LAK gives TaVS5 (Cmmm) (remark: doubtful: it includes the strain energy of another functional's geometry) an energy of formation of -0.5 eV per atom.

PBEsol predicts that TaNb3P4 (No. 9) (Cc order with 38% unlike pairs) has an energy of formation of -1.1 eV per atom.

PBE gives PrCo4B4 (No. 86) an energy of formation of -0.4 eV per atom.

PBEsol predicts that NiAu (No. 187) has an energy of formation of 0.2 eV per atom.

AM05 predicts that Zr3NiSi4 (Pm) has an energy of formation of -0.7 eV per atom.

r2SCAN gives SiGe (No. 119) an energy of formation of 0.4 eV per atom.

PW91 predicts that LiRh2Si2 (No. 127) has an energy of formation of -0.7 eV per atom.

PBEsol gives Mo6AlPt (No. 200) an energy of formation of -0.2 eV per atom.

PET-OMat-S (machine-learned potential) gives MoTaS4 (No. 187) (remark: doubtful: it includes the strain energy of another functional's geometry) an energy of formation of -0.9 eV per atom.

SevenNet-0 (machine-learned potential) predicts that Ba2SrTi3O9 (No. 25) has an energy of formation of -3.2 eV per atom.

PBE predicts that Ta2NbN3 (No. 187) has an energy of formation of -1.2 eV per atom.

PBEsol predicts that Si4GeSn3 (No. 8) has an energy of formation of 0.1 eV per atom.

PET-OMat-S (machine-learned potential) predicts that LaS2 (lanthanum disulfide) (No. 129) has an energy of formation of -1.8 eV per atom. In experiments on LaS2 (phase not stated), the formation enthalpy is -145 kcal/mol (298 K).

PET-MAD-S 1.6 (machine-learned potential) predicts that HfNbCN (No. 156) has an energy of formation of -1.3 eV per atom.

SevenNet-l3i5 (machine-learned potential) predicts that In3GaAlAs5 (No. 8) has an energy of formation of -0.3 eV per atom.

r2SCAN gives PtNiSi2 (P4mm) an energy of formation of -0.5 eV per atom.

PBE+U gives La2VO5 (I4/m) an energy of formation of -3.3 eV per atom.

PBE gives Nb2WRuO8 (No. 35) an energy of formation of -2.1 eV per atom.

MACE-MPA-0 (machine-learned potential) gives CaSi (P63/mmc) an energy of formation of 0.0 eV per atom. Experimentally, CaSi (Cmcm) has a formation enthalpy of -99.21 kJ/mol (powder, 298 K, Knudsen effusion mass spectrometry and microbalance).

PBEsol gives LuS (lutetium monosulfide) (No. 186) an energy of formation of -1.4 eV per atom. In experiments on LuS (Fm-3m), the formation enthalpy is -416.6 kJ/mol (powder, 298 K, Knudsen effusion mass spectrometry with Gibbs-Duhem integration).

PET-OMat-S+D3(BJ) (machine-learned potential) gives Pb3Zn3STe5 (No. 156) an energy of formation of -0.3 eV per atom.

PET-MAD-S 1.6 (machine-learned potential) predicts that Zr2VN3 (No. 187) has an energy of formation of -1.4 eV per atom.

PBEsol gives Cd2ScAl3O8 (No. 166) an energy of formation of -2.6 eV per atom.

PBE+D3(BJ) predicts that SbSe3 (No. 123) has an energy of formation of 0.1 eV per atom.

PBE predicts that DyCo4B (P6/mmm) has an energy of formation of -0.3 eV per atom.

MACE-MPA-0 (machine-learned potential) predicts that Sr2HgB2O6 (No. 166) has an energy of formation of -2.4 eV per atom.

PBEsol predicts that Fe7Co (No. 229) has an energy of formation of 0.0 eV per atom.

PBEsol+D3 predicts that Cd5S3Se2 (R3m) has an energy of formation of -0.6 eV per atom.

PBE predicts that Ag11CuSn4 (No. 6) has an energy of formation of 0.0 eV per atom.

revTPSS gives InCu7O4 (C2/m) (remark: doubtful: it includes the strain energy of another functional's geometry) an energy of formation of -0.2 eV per atom.

PBE gives MgCd3O4 (No. 8) an energy of formation of -1.4 eV per atom.

PET-OMat-S (machine-learned potential) gives PtNi2 (No. 139) an energy of formation of 0.0 eV per atom.